TiWNi2Si2 in P21/m
functional: PBEsol
formation enthalpy: -0.68 eV atom⁻¹

Cr8Al intermetallic in I4/mmm
functional: PBEsol
formation enthalpy: -0.01 eV atom⁻¹

InBAs2 in P3m1
functional: SOGGA11
formation enthalpy: 0.27 eV atom⁻¹

calcium zinc oxide (Ca4ZnO5) in I4
functional: PBEsol
formation enthalpy: -2.66 eV atom⁻¹

NiCu in C2
functional: SevenNet-0 (machine-learned potential)
formation enthalpy: 0.02 eV atom⁻¹

Zr4As3O in Cmmm
functional: HSE06
remark: doubtful: it includes the strain energy of another functional's geometry
formation enthalpy: -1.39 eV atom⁻¹

Rh2CoAl2 intermetallic in I4/mmm
functional: HSE06
remark: doubtful: the cell isn't fully relaxed
formation enthalpy: -0.83 eV atom⁻¹

Sc3BN4 in P-6m2
functional: PET-OMAD-S (machine-learned potential)
formation enthalpy: -1.10 eV atom⁻¹

hafnium vanadium lead carbide (HfV3Pb2C2) in P3m1
functional: RPA@r2SCAN
formation enthalpy: -0.32 eV atom⁻¹

ZrWGe in P4/nmm
functional: PBEsol
formation enthalpy: -0.49 eV atom⁻¹

zinc magnesium sulfide (ZnMg2S3) in P3m1
functional: PBEsol
formation enthalpy: -1.21 eV atom⁻¹

palladium silicide (Pd2Si3) in P-4c2
functional: LAK
remark: doubtful: it includes the strain energy of another functional's geometry
formation enthalpy: 0.08 eV atom⁻¹

Ti2Sn in P63/mmc
functional: RPA@r2SCAN
remark: doubtful: it includes the strain energy of another functional's geometry
formation enthalpy: -0.38 eV atom⁻¹

Y3NiZn2Al3 intermetallic in P-62m
functional: HSE06
remark: doubtful: it includes the strain energy of another functional's geometry
formation enthalpy: -0.60 eV atom⁻¹

InGa3AlSb5 in Cm
functional: PET-MAD-S 1.6 (machine-learned potential)
formation enthalpy: -0.23 eV atom⁻¹

CaNb2O6 (calcium metaniobate) in C2/m
functional: MS-B86bl
formation enthalpy: -2.80 eV atom⁻¹
measured: CaNb2O6 (Pbcn): formation enthalpy = -2664 kJ/mol (powder, 298.15 K)

C4Cl6 in C2/m
functional: r2SCAN+rVV10
remark: doubtful: it includes the strain energy of another functional's geometry
formation enthalpy: 0.06 eV atom⁻¹

Mg2In3MnS8 in R-3m
functional: LDA
remark: doubtful
formation enthalpy: -0.87 eV atom⁻¹

CuAg intermetallic in Pmma
functional: LDA
formation enthalpy: 0.10 eV atom⁻¹

Ca3La6BC2Pb3 in C2/m
functional: PBEsol
formation enthalpy: -0.35 eV atom⁻¹

TaSn3S8 in P-3m1
functional: r2SCAN+D3(BJ)
formation enthalpy: -0.72 eV atom⁻¹

AuGa intermetallic in P2_1/m
functional: r2SCAN
remark: doubtful: it includes the strain energy of another functional's geometry
formation enthalpy: -0.20 eV atom⁻¹

sodium lutetium telluride (NaLuTe2) in P6_3/mmc
functional: LDA
formation enthalpy: -1.22 eV atom⁻¹

HfTiAg intermetallic in P4/mmm
functional: MACE-MPA-0 (machine-learned potential)
formation enthalpy: -0.07 eV atom⁻¹